Computed values

r²SCAN+rVV10 predicts that KAl5Sb4Te2 (I-4m2) has a computed band gap of 1.43 eV.
r²SCAN+U predicts that Ca14Ti13H2O39 (Pm, no. 6) has an energy of formation of -3.30 eV per atom.
r²SCAN+rVV10 predicts that CaYGaGeTe2 (R-3m) has an energy of formation of -1.13 eV per atom.
r²SCAN gives La4Zn2O (I4/mmm, no. 139) a shear modulus of 22 GPa and a Young's modulus of 60 GPa.
r²SCAN predicts that LiBaAgSiS4 (I-4) has an energy of formation of -1.33 eV per atom.
r²SCAN gives La2Ce3N6 (C2/m, no. 12) a computed band gap of 1.27 eV.
r²SCAN gives the (11-26) face of Sc2HfTaOs4 (R-3m, no. 166) a surface energy of 3.00 J/m².
r²SCAN predicts that YAu2 (I4/mmm, no. 139) has an energy of formation of -0.92 eV per atom. Measurements on it find a formation enthalpy of -253.8 kJ/mol (high-temperature direct synthesis calorimetry).